Simulation summary

Crystal, Symmetry, Theory, Remark, Highest optical phonon frequency at Γ [1/cm], expt.
BaGe2O2N2, Pbcn, DFT (r2SCAN), has imaginary modes; without LO-TO splitting, 871, -
BaTiTeO6, P-31c, DFT (r2SCAN), without LO-TO splitting, 704, -
YLiSiO4, P21/c, DFT (r2SCAN), without LO-TO splitting, 1003, -
Li2C6H4O8S2·2H2O, P-1, r2SCAN+rVV10, without LO-TO splitting, 3552, -
TiMnAgS4, Imma, DFT (r2SCAN), has imaginary modes; without LO-TO splitting, 376, -
RuSe2, Pa-3, DFT (r2SCAN), without LO-TO splitting, 276, -
Ga2Ca3N4, C2/m, DFT (r2SCAN), without LO-TO splitting, 653, -
ThTl3F7, Cmcm, DFT (r2SCAN), without LO-TO splitting, 473, -
SrLa5F17, P1, DFT (r2SCAN), without LO-TO splitting, 445, -
AgCrSe2, R3m, DFT (r2SCAN), without LO-TO splitting, 266, "highest zone-centre phonon 263.7 cm⁻¹ (single crystal, in the basal plane, 14 K, infrared reflectivity)"
orthorhombic yttrium orthoaluminate, -, DFT (r2SCAN), without LO-TO splitting, 737, -
HfFeBa2O6, Fm-3m, r2SCAN+U, has imaginary modes; without LO-TO splitting, 715, -
Fe2BP3O12, P63/m, r2SCAN+U, without LO-TO splitting, 1398, -
CsPO2F2, Pnma, DFT (r2SCAN), without LO-TO splitting, 1317, -
BaTe3O8, C2/c, DFT (r2SCAN), without LO-TO splitting, 758, -
ZrO2, P42/nmc, DFT (r2SCAN), without LO-TO splitting, 647, "highest zone-centre phonon 648 cm⁻¹ (tetragonal, powder, Raman spectroscopy)"
ReNCl4, I4, r2SCAN+rVV10, without LO-TO splitting, 1043, -
TlCsI4, P21/c, r2SCAN+rVV10, without LO-TO splitting, 163, -
CuCaTeF, P4/nmm, DFT (r2SCAN), without LO-TO splitting, 290, -
YAuS2, R-3m, r2SCAN+rVV10, has imaginary modes; without LO-TO splitting, 409, -
CrLiSi2O6, C2/c, r2SCAN+U, without LO-TO splitting, 1110, -
Ru2CaBa3O9, P-3m1, PBEsol+U, without LO-TO splitting, 776, -
VInF3, Pm-3m, r2SCAN+U, without LO-TO splitting, 434, -
BeZn4S5, I-4m2, DFT (r2SCAN), without LO-TO splitting, 564, -
Be22Tc, Fd-3m, DFT (r2SCAN), without LO-TO splitting, 919, -
strontium scandate, Cmcm, DFT (r2SCAN), without LO-TO splitting, 666, -
CoSr2O4, I4/mmm, r2SCAN+U, has imaginary modes; without LO-TO splitting, 541, -
Rb3YF6, Fm-3m, DFT (r2SCAN), has imaginary modes; without LO-TO splitting, 505, -
magnesium selenate, Cmce, DFT (r2SCAN), without LO-TO splitting, 975, -
cadmium pyrophosphate, P-1, DFT (r2SCAN), without LO-TO splitting, 1146, -
dicalcium aluminate, Ima2, DFT (r2SCAN), without LO-TO splitting, 825, -
alpha-sodium dodecahydro-closo-dodecaborate, -, DFT (r2SCAN), without LO-TO splitting, 2602, -